With PET-OMAD-S (machine-learned potential), we obtain for lead germanide (PbGe5) (P-4m2, #115) (remark: without LO-TO splitting) a highest phonon wavenumber at q = 0 (without LO–TO splitting) of 265 1/cm.
When WSe2 (P63/mmc) is measured, the highest zone-centre phonon is 310 cm⁻¹ (resonant Raman scattering). Calculations on tungsten selenide (WSe2) (P63mc, #186) with r2SCAN+D3(BJ) (remark: without LO-TO splitting) yield a highest phonon wavenumber at q = 0 (without LO–TO splitting) of 312 1/cm.
With GGA-PBEsol, we obtain for Ga5AlSb6 (P31m) (remark: without LO-TO splitting) a highest phonon wavenumber at q = 0 (without LO–TO splitting) of 303 1/cm.
Calculations on WReSe2Te2 (P3m1, #156) with rVV10 (remark: without LO-TO splitting) yield a highest phonon wavenumber at q = 0 (without LO–TO splitting) of 257 1/cm.
Calculations on AsSe2S3F (P1, #1) with rVV10 (remark: without LO-TO splitting) yield a highest phonon wavenumber at q = 0 (without LO–TO splitting) of 441 1/cm.
With GGA-PBEsol, we obtain for In2SSe2 (Imm2) (remark: doubtful: two programs disagree under PBEsol; without LO-TO splitting) a highest phonon wavenumber at q = 0 (without LO–TO splitting) of 331 1/cm.
With SevenNet-0 (machine-learned potential), we obtain for cadmium tin arsenide (CdSn2As2) (R-3m, #166) (remark: without LO-TO splitting) a highest phonon wavenumber at q = 0 (without LO–TO splitting) of 156 1/cm.
With r2SCAN+D3(BJ), we obtain for Sb4Se4BrCl3 (P3m1, #156) ([1-100] axis strained uniaxially by -2.4%) (remark: without LO-TO splitting) a highest phonon wavenumber at q = 0 (without LO–TO splitting) of 228 1/cm.
In experiments on unstrained TiBaO3 (R3m), the highest zone-centre phonon is 522 cm⁻¹ (single crystal, Raman scattering). With r2SCAN meta-GGA, we obtain for rhombohedral TiBaO3 (under uniaxial strain of +2.25% in the [11-20] direction, other dimensions fixed) (remark: without LO-TO splitting) a highest phonon wavenumber at q = 0 (without LO–TO splitting) of 543 1/cm.
With GGA-PBEsol, we obtain for yttrium cobalt ruthenium phosphide (Y2CoRu3P4) (C222, #21) ((001) biaxial strain, ε_∥ = +2%, ε_⊥ = 0) (remark: without LO-TO splitting) a highest phonon wavenumber at q = 0 (without LO–TO splitting) of 403 1/cm.
With GGA-PBEsol, we obtain for B2 FeCo (Pm-3m, #221) (remark: without LO-TO splitting) a highest phonon wavenumber at q = 0 (without LO–TO splitting) of 248 1/cm.
Calculations on intermetallic RuGa2 (Fddd, #70) ((100)-plane biaxial strain: -1%) with r2SCAN meta-GGA (remark: without LO-TO splitting) yield a highest phonon wavenumber at q = 0 (without LO–TO splitting) of 303 1/cm.
With GGA-PBEsol, we obtain for Be2Zn2TeSe3 (Pm) (+2% biaxial strain in the (100) plane) (remark: without LO-TO splitting) a highest phonon wavenumber at q = 0 (without LO–TO splitting) of 488 1/cm.
With PET-OMat-S (machine-learned potential), we obtain for intermetallic V2Sn (I4/mmm, #139) (remark: without LO-TO splitting) a highest phonon wavenumber at q = 0 (without LO–TO splitting) of 275 1/cm.
With CHGNet 0.3.0 (machine-learned potential), we obtain for strontium rhodium arsenide (SrRh2As2) (I4/mmm, #139) ([001] axis strained uniaxially by +3.6%) (remark: without LO-TO splitting) a highest phonon wavenumber at q = 0 (without LO–TO splitting) of 201 1/cm.
With GGA-PBEsol, we obtain for strontium lanthanum tin oxide (SrLa2SnO6) (R3, #146) (remark: without LO-TO splitting) a highest phonon wavenumber at q = 0 (without LO–TO splitting) of 576 1/cm.
Calculations on Al3InP3Sb (Pmm2, #25) ((001)-plane biaxial strain: -1.5%) with GGA-PBEsol (remark: without LO-TO splitting) yield a highest phonon wavenumber at q = 0 (without LO–TO splitting) of 432 1/cm.
With HSE06 hybrid DFT, we obtain for lead zinc sulfide (Pb3ZnS4) (P4/mmm, #123) (at the lattice parameters of Pb3SnS4) (remark: without LO-TO splitting) a highest phonon wavenumber at q = 0 (without LO–TO splitting) of 320 1/cm.
With PET-OMAD-S (machine-learned potential), we obtain for BaHN (I4mm, #107) (remark: without LO-TO splitting) a highest phonon wavenumber at q = 0 (without LO–TO splitting) of 3170 1/cm.
Calculations on Al2NP (Pmc21, #26) ((010)-plane biaxial strain: -2%) with GGA-PBEsol (remark: without LO-TO splitting) yield a highest phonon wavenumber at q = 0 (without LO–TO splitting) of 687 1/cm.
With r2SCAN meta-GGA, we obtain for intermetallic MgYAlSn2 (P3m1, #156) (at the lattice parameters of MgYAlGe2) (remark: without LO-TO splitting) a highest phonon wavenumber at q = 0 (without LO–TO splitting) of 327 1/cm.
With r2SCAN+rVV10, we obtain for Hf2SSe2Te (P3m1) (remark: without LO-TO splitting) a highest phonon wavenumber at q = 0 (without LO–TO splitting) of 296 1/cm.
Calculations on sodium nickel oxide (NaNiO2) (P21/c, #14) (+4.5% [100]/[010] shear strain) with GGA-PBEsol (remark: without LO-TO splitting) yield a highest phonon wavenumber at q = 0 (without LO–TO splitting) of 555 1/cm.
Calculations on tetra-auricupride (CuAu) ([110] axis strained uniaxially by +1%) with GGA-PBEsol (remark: without LO-TO splitting) yield a highest phonon wavenumber at q = 0 (without LO–TO splitting) of 204 1/cm.
With GGA-PBEsol, we obtain for intermetallic InCu2Sn4 (R-3m, #166) ((11-20)-plane biaxial strain: +2%) (remark: without LO-TO splitting) a highest phonon wavenumber at q = 0 (without LO–TO splitting) of 155 1/cm.
With r2SCAN meta-GGA, we obtain for intermetallic RhPtAl2 (P4/mmm, #123) (remark: without LO-TO splitting) a highest phonon wavenumber at q = 0 (without LO–TO splitting) of 326 1/cm.
Calculations on Sr4Se2BrCl3 (Cm, #8) with r2SCAN meta-GGA (remark: without LO-TO splitting) yield a highest phonon wavenumber at q = 0 (without LO–TO splitting) of 196 1/cm.
With r2SCAN meta-GGA, we obtain for Hf2MnPd (Fm-3m) (remark: without LO-TO splitting) a highest phonon wavenumber at q = 0 (without LO–TO splitting) of 185 1/cm.
With HSE06 hybrid DFT, we obtain for NiAs-type SnAu ([1-100] axis strained uniaxially by +3%) (remark: doubtful: the k-mesh, or the interpolation on it, may be too coarse; without LO-TO splitting) a highest phonon wavenumber at q = 0 (without LO–TO splitting) of 155 1/cm.
With GGA-PBEsol, we obtain for lutetium silicide (LuSi) (Cmcm, #63) (at the lattice parameters of HfSi) (remark: without LO-TO splitting) a highest phonon wavenumber at q = 0 (without LO–TO splitting) of 434 1/cm.
Calculations on titanium phosphide (Ti6P) (P-31m, #162) with PET-OMAD-S (machine-learned potential) (remark: without LO-TO splitting) yield a highest phonon wavenumber at q = 0 (without LO–TO splitting) of 492 1/cm.
Calculations on calcium tin selenide (CaSn2Se3) (P-3m1, #164) with GGA-PBEsol (remark: without LO-TO splitting) yield a highest phonon wavenumber at q = 0 (without LO–TO splitting) of 207 1/cm.